TbFe6Sn6 (Cmcm): theory against experiment

### Volume
| source | value | notes |
|---|---|---|
| lab | 17.22 Å³/atom | diffraction |
| r²SCAN | 17.51 Å³/atom | calculated |
| PBE | 17.55 Å³/atom | calculated |